Calculated properties

[DD-r²SCANH with spin-orbit coupling] tetragonal MoO₃ (P4/ncc): calculated band-gap energy = 1.80 eV [observed: MoO3 (Pnma): band gap = 2.8 eV (powder, diffuse reflectance)]
[r²SCAN+rVV10] tetragonal BiIn₅Sb₄ (I4̄): calculated band-gap energy = 0.00 eV
[r²SCAN] TiFeBC (Cmcm): calculated band-gap energy = 0.00 eV
[r²SCAN] Mg5Ir2Pt (R-3m): calculated band-gap energy = 0.00 eV